Within PET-OMAD-S+D3(BJ) (machine-learned potential), GeSn5N8 in Pm, no. 6 is found to have a mean atomic volume of 15.1 Å³ per atom.

Within revTPSS, molybdenum (Mo) in Im-3m, no. 229 is found to have a mean atomic volume of 15.5 Å³ per atom. Experimentally, it has a volume of 15.57 Å³/atom (diffraction).

Within PBE+U, SrB2CrO6 in P-1, no. 2 is found to have a mean atomic volume of 11.4 Å³ per atom.

Within CHGNet 0.3.0 (machine-learned potential), Sr2NBr in R-3m is found to have a mean atomic volume of 25.0 Å³ per atom. Experimentally, Sr2NBr (R-3m) has a volume of 24.37 Å³/atom (diffraction).

Within PBEsol, potassium metaniobate (KNbO3) in Pm, no. 6 is found to have a mean atomic volume of 12.8 Å³ per atom. When it is measured, the volume is 13.00 Å³/atom (diffraction).

SnSi2 in P3m1, no. 156 was studied in PET-OMAD-S (machine-learned potential), where its mean atomic volume equals 24.4 Å³ per atom.

Within PET-OMat-S (machine-learned potential), CdSnPAs in R3m (-1.6% uniaxial strain along [0001]) is found to have a mean atomic volume of 28.1 Å³ per atom.

PbSi2N4 in I-42d, no. 122 was studied in PBE, where its mean atomic volume equals 12.1 Å³ per atom.

Within SevenNet-0 (machine-learned potential), Sr2RuNbO6 in P4/mmm, no. 123 is found to have a mean atomic volume of 13.2 Å³ per atom.

Within rVV10, Ni11Ge2Te4 in P4mm, no. 99 (+2% biaxial strain in the (001) plane) is found to have a mean atomic volume of 16.1 Å³ per atom.

PbZnSnSe4 in I-4 (-2% uniaxial strain along [001]) was studied in PET-OMAD-S (machine-learned potential), where its mean atomic volume equals 29.7 Å³ per atom.

Sc3Y2N5 in I4/mmm was studied in PET-OMAD-S (machine-learned potential), where its mean atomic volume equals 12.5 Å³ per atom.

lanthanum scandium oxide (LaScO3) in P3m1, no. 156 was studied in PBEsol, where its mean atomic volume equals 13.6 Å³ per atom. In experiments on LaScO3 (Pnma), the volume is 13.31 Å³/atom (diffraction).

bismuth oxyselenide (Bi2O2Se) in I4/mmm, no. 139 was studied in MACE-MPA-0 (machine-learned potential), where its mean atomic volume equals 19.1 Å³ per atom. As measured, it has a volume of 18.49 Å³/atom (diffraction).

HfZr2NbO8 in P-4m2 (at 8 GPa) was studied in PBEsol, where its mean atomic volume equals 10.4 Å³ per atom.

Y3CF5 in P-62m, no. 189 was studied in SevenNet-l3i5 (machine-learned potential), where its mean atomic volume equals 14.4 Å³ per atom.

In3PSb2 in Imm2, no. 44 was studied in LDA, where its mean atomic volume equals 30.0 Å³ per atom.

Within SevenNet-l3i5 (machine-learned potential), Mg3CdZn2O6 in P3m1 (+1% uniaxial strain along [11-20]) is found to have a mean atomic volume of 13.1 Å³ per atom.

Cd4SeSTe2 in Pm, no. 6 was studied in PBEsol, where its mean atomic volume equals 30.2 Å³ per atom.

Within r2SCAN+rVV10, HfSeS in P-3m1 (-1.5% biaxial strain in the (0001) plane) is found to have a mean atomic volume of 23.2 Å³ per atom.

L10 PdFe was studied in RPBE, where its mean atomic volume equals 14.3 Å³ per atom.

Within GFN1-xTB (tight binding), CoNi4Si10 in Immm, no. 71 is found to have a mean atomic volume of 14.6 Å³ per atom.

ZnSc2PbO6 in P-6m2, no. 187 was studied in PBE, where its mean atomic volume equals 13.0 Å³ per atom.

Ga5P2As2Sb in Imm2, no. 44 was studied in SevenNet-l3i5+D3(BJ) (machine-learned potential), where its mean atomic volume equals 22.7 Å³ per atom.

Within r²SCAN, K2PdC2 in P-3m1, no. 164 is found to have a mean atomic volume of 23.8 Å³ per atom.

θ-Ga2Cu in P4/mmm, no. 123 was studied in PET-OMat-S (machine-learned potential), where its mean atomic volume equals 17.0 Å³ per atom. As measured, it has a volume of 15.59 Å³/atom (diffraction).

Within MACE-MPA-0 (machine-learned potential), SrPbY4O8 in Amm2, no. 38 is found to have a mean atomic volume of 15.6 Å³ per atom.

TiSnS3Te in P3m1, no. 156 (+1% biaxial strain in the (0001) plane) was studied in PBE+D3(BJ), where its mean atomic volume equals 22.8 Å³ per atom.

CuAu-ordered InGaSb2 in P-4m2, no. 115 (-3% biaxial strain in the (110) plane) was studied in PET-MAD-S 1.6 (machine-learned potential), where its mean atomic volume equals 30.9 Å³ per atom.

Within r²SCAN, KLaHfO4 in P4/nmm is found to have a mean atomic volume of 15.6 Å³ per atom.

Ba2TiZrO6 in P4/mmm, no. 123 (-1% uniaxial strain along [100]) was studied in PBEsol, where its mean atomic volume equals 13.5 Å³ per atom.

Within EAM (force field), PdCo5 in P-6m2 is found to have a mean atomic volume of 11.9 Å³ per atom.